DFT results

Within PW91, GaAlS3(010) (Cc, #9) (6.4 Å thick film) is found to have an ionization potential of 5.86 eV. A two-dimensional structure of ordered Sn0.5Ge0.5Sb2Se4 (C2/m, #12) (layer number N = 1) was studied in HSE06, where its ionization potential equals 5.65 eV. The (100) surface of orthorhombic ZnGeN2 (Pna21) (8.3 Å film) was studied in HSE06@PBE, where its ionization potential equals 6.42 eV. Within PBEsol, wurtzite GaAs(10-10) (6.9 Å thick film) is found to have an ionization potential of 5.01 eV. Experiment gives GaAs (phase not stated) an ionisation energy of 5.47 eV (photothreshold). Within optB86b-vdW, a two-dimensional structure of InS (P63/mmc, #194) (layer number N = 1) is found to have an ionization potential of 6.56 eV. Si2N2O(010) (Cmc21, #36) (11.1 Å thick film) was studied in HSE06, where its ionization potential equals 7.53 eV. zincblende InP(110) (F-43m, #216) (16.9 Å thick film) was studied in PBEsol+D3, where its ionization potential equals 5.12 eV. Experimentally, it has an ionisation energy of 5.68 eV (single crystal, (110) face, photoelectric threshold). Within PBE, a (001) slab of tetrarooseveltite (BiAsO4) (11.9 Å thick film) is found to have an ionization potential of 7.29 eV. A sheet of In3Ga3S2Se4 (Cm) (2 layers) was studied in rev-vdW-DF2, where its ionization potential equals 5.86 eV. Within PBE+D3(BJ), a sheet of MoSSe (P-3m1) (2 layers) is found to have an ionization potential of 4.58 eV. Within PBE+D3, InGaAlN3(001) (P21, #4) (14.7 Å thick film) is found to have an ionization potential of 6.03 eV. rocksalt PbSe(001) (Fm-3m, #225) (15.5 Å thick film) was studied in HSE06@PBE, where its ionization potential equals 4.80 eV. ZnSnSb2(110) (I-42d, #122) (6.6 Å thick film) was studied in HSEsol, where its ionization potential equals 4.90 eV. A sheet of InNbP2Br2 (Pm) (1 layer) was studied in HSE06@PBE, where its ionization potential equals 5.99 eV. The (11-20) surface of CaGaGeH (P3m1) (8.3 Å film) was studied in LAK, where its ionization potential equals 4.30 eV. Within PW91, c-Si(111) (film thickness: 12.6 Å, termination: H) is found to have an ionization potential of 4.85 eV. Within r²SCAN, a two-dimensional structure of GeSb2Te4 (R3m, #160) (layer number N = 1) (remark: doubtful) is found to have an ionization potential of 4.69 eV. Within PBE, a (110) film of CsCl (about 8 Å thick, with Rb for the outermost Cs) is found to have an ionization potential of 5.60 eV. The (110) surface of rock-salt PbTe (Fm-3m) (13.7 Å film) was studied in r²SCAN+rVV10, where its ionization potential equals 4.88 eV. As measured, PbTe (Fm-3m) has an ionisation energy of 4.9 eV (photoemission threshold). A two-dimensional structure of AlN (P-6m2, #187) (3L) was studied in LDA, where its ionization potential equals 5.35 eV. As measured, AlN (P63mc) has an ionisation energy of 9.5 eV (air-exposed epitaxial film, unchanged after sputter and anneal, synchrotron ARUPS). A thin film exposing the (11-20) face of ZnSiAsSb (ca. 8 Å thick, in the ordered crystal's own setting, outermost As sites occupied by Bi) was studied in PW91, where its ionization potential equals 4.43 eV. A two-dimensional structure of 3R-MoTe2 (layer number N = 1) was studied in HSE06@PBE, where its ionization potential equals 4.96 eV. Measurements on MoTe2 (P63/mmc) find an ionisation energy of 4.9 eV ((0001) face, photoemission). Within PBEsol, a (001) film of KI (about 11 Å thick, with Cs for the outermost K) is found to have an ionization potential of 5.03 eV. AlSb(110) (F-43m, #216) (19.8 Å thick film) was studied in rSCAN, where its ionization potential equals 5.10 eV. In experiments on it, the ionisation energy is 5.22 eV ((110) face). SnHfO4(100) (Cmmm, #65) (10.2 Å thick film) was studied in HSE06@PBE, where its ionization potential equals 8.49 eV. ordered Sn0.5Si0.5C(11-20) (P3m1, #156) (8.4 Å thick film) was studied in HSE06@PBE, where its ionization potential equals 5.30 eV. The (010) surface of AgGaSeTe (Cc) (12.9 Å film) was studied in HSE06@PBE, where its ionization potential equals 5.83 eV. Within PBE, a sheet of HfS2 is found to have an ionization potential of 6.40 eV. Ga3P2As(100) (I-4m2, #119) (5.8 Å thick film) was studied in HSE06@PBE, where its ionization potential equals 5.60 eV. Within LDA, the (111) surface of antifluorite K2PtCl6 (Fm-3m) (5.8 Å film) is found to have an ionization potential of 6.67 eV. A sheet of Sb2Se2Te (R-3m) (3 layers) was studied in PBE+D3(BJ), where its ionization potential equals 4.99 eV. A two-dimensional structure of PbSnI4 (P2/m, #10) (2L) was studied in PBE+D3(BJ), where its ionization potential equals 5.89 eV.